Simulation summary

zinc-blende GaP, +2% uniaxial strain along [110]; PET-OMat-S (machine-learned potential); softest optical mode frequency at q = 0 (negative if unstable): 336.4 1/cm
face-centered cubic Sc; PBE+SOC; DOS within ~0.2 eV of EF: 1.973 states/eV per atom; mean carrier speed at the Fermi energy: 2.537 10⁵ m/s; shear modulus (VRH average): 22.34 GPa; Young's modulus (Voigt–Reuss–Hill average): 58.77 GPa; elastic modulus C11: 67.76 GPa; elastic modulus C12: 45.58 GPa; vs expt.: Sc (P63/mmc): Young's modulus 74.4 GPa (CRC handbook value); Sc (α, P63/mmc): shear modulus 29.7 GPa
Al₃As₂Sb (C222); PET-OMat-S+D3(BJ) (machine-learned potential); polycrystalline longitudinal sound velocity: 5.354 km s⁻¹; shear sound speed (polycrystalline): 2.975 km s⁻¹; Debye temperature derived from elastic moduli: 338.4 K
SrCaNb₂O₆ (P4/mmm); SevenNet-l3i5 (machine-learned potential); formation energy from the elements: -2.70 eV atom⁻¹